With r2SCAN, we obtain for Ta2FeCoCu4 (space group Cmmm, No. 65) a heat of formation of 0.1 eV/atom.
With HSE06, we obtain for Ru2AgCu3 (space group Amm2, No. 38) (P = 1.5 GPa) an atomic volume of 13 Å^3/atom.
With optB88-vdW, we obtain for MgHg2ZnS4 (space group R3m, No. 160) a hole effective mass (harmonic mean over directions) of 0.203 m₀.
Calculations on Na2Cu2TiTe4 (space group C2/m, No. 12) with LDA yield a N(E) within ~0.2 eV of EF of 0.346 states/eV per atom.
Calculations on WC (space group Fm-3m, No. 225) with MACE-MPA-0 (machine-learned potential) yield an atomic volume of 10 Å^3/atom. Measurements on WC (P-6m2) find a volume of 10.38 Å³/atom (300 K, diffraction).
With LDA, we obtain for Ta5Pd2 (space group I4/mmm, No. 139) (remark: doubtful: it includes the strain energy of another functional's geometry) a heat of formation of -0.2 eV/atom.
Calculations on SnGe3O6 (space group R3, No. 146) (P = 1 GPa) with SCAN+rVV10 yield an atomic volume of 14 Å^3/atom.
With GLLB-SC, we obtain for AgGaTe2 (space group I-42d, No. 122) ((110) biaxial strain, ε = -3%) a theoretical electronic band gap of 1.0 eV. In experiments on unstrained AgGaTe2 (chalcopyrite, I-42d), the band gap is 1.32 eV (300 K).
Calculations on HfCo2In (space group Immm, No. 71) with r2SCAN yield a N(E) within ~0.4 eV of EF of 0.629 states/eV per atom, a spin polarization near the Fermi level of -5.14 %, a highest zone-center phonon frequency of the computed cell of 219.7 cm-1 and a largest single-site spin moment (m_max) of 0.885 μB.
With AK13, we obtain for Ba3MoO6 (space group C2/m, No. 12) (+1.5% biaxial strain in (001), no Poisson relaxation) an average high-frequency dielectric constant of 4.211 and an orientationally averaged refractive index in the long-wavelength limit of 2.052.
With PBEsol, we obtain for PdNiGe (space group P4/nmm, No. 129) (+1% strain applied along the [110] axis) a N(E) within ~0.2 eV of EF of 0.168 states/eV per atom, an energy difference ΔE with respect to the unstrained lattice of 0.873 meV/atom and a uniaxial stress (tension positive) of 2.083 GPa.
With HSE06, we obtain for CaHfPt2Sn (space group I-4m2, No. 119) an atomic volume of 22 Å^3/atom.
With LDA, we obtain for CuAu-type NbIr (ε = -1.5% along [100], all other strain components zero) a lowest optical phonon frequency at Γ (imaginary shown as negative) of 156.8 cm-1.
Calculations on Ir2RhAl3 (space group Cmmm) (+2% biaxial strain in the (001) plane) with PBEsol+DMFT yield a largest persistent d-electron local moment in the paramagnet of 0.093 μB, a maximum equal-time d-shell moment of 1.122 μB and an effective mass enhancement of 1.066.
Calculations on Ti2RuAl3 (space group P3m1, No. 156) with AM05 yield a heat of formation of -0.2 eV/atom.
With PBEsol, we obtain for Ta3In (space group P4/mmm, No. 123) a room-temperature resistivity of 26 micro-ohm cm.